1. Ca3Pd4Ga7 (C2/m): r²SCAN bulk modulus B 85 GPa
2. FeVO$_{4}$-II: r2SCAN+U bulk modulus B 101 GPa; vs experiment: FeVO4 (P2/c): bulk modulus 174 GPa (high-pressure powder XRD)
3. TaNb$_{12}$Pt$_{3}$ (Pmmm, orthorhombic): r²SCAN bulk modulus B 209 GPa
4. Y$_{2}$Hf$_{3}$Zn$_{2}$ (R3m, rhombohedral): r²SCAN bulk modulus B 80 GPa
5. PdPt2Ag (R-3m): r²SCAN bulk modulus B 202 GPa
6. La$_{3}$AsS$_{2}$ (Immm, orthorhombic): r2SCAN+rVV10 bulk modulus B 81 GPa
7. LiThF$_{5}$ (I4$_{1}$/a, tetragonal): r²SCAN bulk modulus B 83 GPa
8. Gd$_{2}$RuO$_{6}$ (C2/c, monoclinic): r²SCAN bulk modulus B 126 GPa
9. BaNiCo$_{2}$F$_{8}$ (P$\bar{1}$, triclinic): r2SCAN+U bulk modulus B 56 GPa
10. Sr2MnZn3Ge4 (P-4m2): r²SCAN bulk modulus B 65 GPa
11. TaW$_{7}$ (P4/mmm, tetragonal): r²SCAN bulk modulus B 305 GPa
12. La2Sb2O7 (P1): r²SCAN bulk modulus B 99 GPa
13. LiN$_{3}$O$_{4}$·2H$_{2}$O (C2/c, monoclinic): r2SCAN+rVV10 bulk modulus B 24 GPa
14. Sc$_{3}$RhGa$_{3}$Sn$_{2}$ (P$\bar{6}$2m, hexagonal): r²SCAN bulk modulus B 89 GPa
15. piemontite (Ca$_{2}$MnAl$_{2}$Si$_{3}$O$_{12}$(OH)): r2SCAN+U bulk modulus B 128 GPa
16. ZnTa$_{4}$Te$_{4}$Se$_{4}$ (F$\bar{4}$3m, cubic): r2SCAN+rVV10 bulk modulus B 68 GPa